optB86b-vdW gives A15 Mo₃Os in #223 a calculated band gap of 0.00 eV. When it is measured, the band gap is 0 eV (A15, a metal, no gap).
HSE06@PBE predicts that Na3TaS4 in P-43m has a calculated band gap of 4.45 eV.
PBE0@PBE gives CdZnSe2 in P3m1 (+1.5% uniaxial strain along [0001], other dimensions held) a calculated band gap of 2.24 eV. In experiments on unstrained CdZnSe2 (alloy, F-43m), the band gap is 2.1 eV (experimental value quoted from Adachi's 2009 compilation).
LDA (VWN) gives SnHfO₃ in #221 a calculated band gap of 1.72 eV.
B3LYP gives Na₂TeO in #157 a calculated band gap of 1.59 eV.
r²SCANh gives ScIn₂GaO₆ in #146 a calculated band gap of 4.10 eV.
PBE gives WSeO₆ in #123 a calculated band gap of 0.00 eV.
r²SCAN gives Al₃P₂As in #164 ((0001) biaxial strain, ε = +2%) a calculated band gap of 0.00 eV.
WC predicts that SiGe in P-6m2 (on the lattice of SiSn) has a calculated band gap of 0.00 eV. In the lab, Si0.5Ge0.5 (alloy, amorphous) shows an optical gap of 1.43 eV (film, hydrogenated a-Si,Ge:H, about 50 at.% Ge, magnetron sputtered, Tauc plot).
r²SCAN predicts that gamma′-TiCo₃ (at 8 GPa) (remark: doubtful) has a calculated band gap of 0.00 eV.
HSE06@PBE gives KNbO₃ in #99 (+2% uniaxial deformation along [100]) a calculated band gap of 3.42 eV.
HSEsol predicts that Fe2Se3O9 in P63/m (remark: not the ground state) has a calculated band gap of 2.87 eV.
r²SCAN gives cubic SrZrO₃ in #221 a calculated band gap of 3.88 eV.
PBEsol predicts that HfTaN2 in P-3m1 has a calculated band gap of 0.00 eV.
HSE06@PBE predicts that ordered In₀.₆Al₀.₂Ga₀.₂P in #8 has a calculated band gap of 1.98 eV.
LDA predicts that PbBi₂Te₄ in #119 (at 6 GPa) has a calculated band gap of 0.00 eV. Experiment gives PbBi2Te4 (phase not stated) at ambient pressure a band gap of 0.2 eV (approximate).
HSE06 gives Ba₂ZnH₆ in #139 a calculated band gap of 2.66 eV.
RPBE predicts that Pb3SiO8 in Cmmm has a calculated band gap of 0.00 eV.
MS2 gives w-BN in P63mc a calculated band gap of 5.70 eV. When BN (phase not stated) is measured, the band gap is 6.4 eV (300 K, indirect).
LDA predicts that WO3 in Pm-3m (+1.6% uniaxial strain along [001], other dimensions held) has a calculated band gap of 0.51 eV. When WO3 (P21/c) is measured, the band gap is 2.7 eV (n-type).
PBEsol predicts that Sr₂FeCuO₆ in #225 (+2.4% uniaxial deformation along [111]) has a calculated band gap of 0.00 eV.
PBEsol predicts that Ag₂Cu₂TeO₆ in #12 (at the lattice parameters of Na₂Cu₂TeO₆) has a calculated band gap of 0.33 eV.
GW (G0W0 from PBEsol) gives HfZrO4 in P-4m2 a calculated band gap of 5.95 eV.
HSE06@PBE predicts that Hf2S3O in P21 (-1.2% biaxial strain in the (001) plane) has a calculated band gap of 2.32 eV.